Computed values

According to r2SCAN, SrPt2Cd4 (No. 136) has a theoretical electronic band gap of 0.00 eV.
At the r2SCAN level, Ga8As7N (No. 216) shows a theoretical electronic band gap of 0.00 eV.
According to HSE06, Sr3MnRuO7 (No. 107) has a theoretical electronic band gap of 0.00 eV.
According to r2SCAN, TiMnIrGa (No. 119) has a theoretical electronic band gap of 0.11 eV.
According to HSE06, Li4CrU3S8 (C2/m) has a theoretical electronic band gap of 0.00 eV.
According to r2SCAN, CsTlPuO4 (Imma) has a theoretical electronic band gap of 0.84 eV.
According to HSE06, NaW6CCl18 (No. 1) has a theoretical electronic band gap of 0.99 eV.
At the HSE06 level, Cs4Pb3F10 (No. 139) shows a theoretical electronic band gap of 4.07 eV.
At the HSE06 level, Sr2RhF8 (C2/m) shows a theoretical electronic band gap of 2.30 eV.
According to HSE06, P3N3Cl3F3 (No. 36) has a theoretical electronic band gap of 6.94 eV.
According to HSE06, CePdSi (No. 194) has a theoretical electronic band gap of 0.00 eV.
According to HSE06, Cs2AcUS4 (No. 10) has a theoretical electronic band gap of 0.82 eV.
According to HSE06, C15H17ClCuN2O2 (No. 2) has a theoretical electronic band gap of 3.00 eV.
At the GW (G₀W₀@r2SCAN) level, Sr4PdO6 (R-3c) shows a theoretical electronic band gap of 3.71 eV.
At the HSE06 level, C12H18N4O2 (C2/c) shows a theoretical electronic band gap of 4.53 eV.
According to HSE06, Na3Ca2NbSe6 (No. 12) has a theoretical electronic band gap of 1.30 eV.
According to HSE06, TlNdAg2S3 (Pnma) (remark: 4f levels left out) has a theoretical electronic band gap of 2.35 eV.
At the HSE06 level, SrAl2O4 (Ama2) shows a theoretical electronic band gap of 5.56 eV. In experiments on SrAl2O4 (P21), the band gap is 6.5 eV.
At the HSE06 level, Co2NiPt9 (No. 123) shows a theoretical electronic band gap of 0.00 eV.
At the HSE06 level, Sr10Cu5W4MoO30 (No. 87) shows a theoretical electronic band gap of 3.14 eV.
According to HSE06, Ce2AsON (No. 156) has a theoretical electronic band gap of 0.97 eV.
At the HSE06 level, olivine-type Mn2SnSe4 shows a theoretical electronic band gap of 1.31 eV.
According to HSE06, HfTcRuSb (No. 216) has a theoretical electronic band gap of 0.23 eV.
According to GW (G₀W₀@r2SCAN), SiSeS (C2/m) has a theoretical electronic band gap of 4.11 eV.
At the HSE06 level, Ba2CuO3 (Immm) shows a theoretical electronic band gap of 2.52 eV.
At the HSE06 level, Ca3Rh2(SeO3)6 (No. 167) shows a theoretical electronic band gap of 3.63 eV.
At the HSE06 level, Li3AuO2 (No. 136) shows a theoretical electronic band gap of 3.78 eV.
At the HSE06 level, Bi17W3O33 (No. 1) shows a theoretical electronic band gap of 1.25 eV.
According to HSE06, Eu2YbTaO6 (No. 12) has a theoretical electronic band gap of 1.37 eV.
At the HSE06 level, CsK(NO3)2 (C2/c) shows a theoretical electronic band gap of 5.21 eV.
According to HSE06, Sr3Al2PuO9 (No. 164) has a theoretical electronic band gap of 2.13 eV.
According to HSE06, CaZrSb2 (No. 166) has a theoretical electronic band gap of 0.00 eV.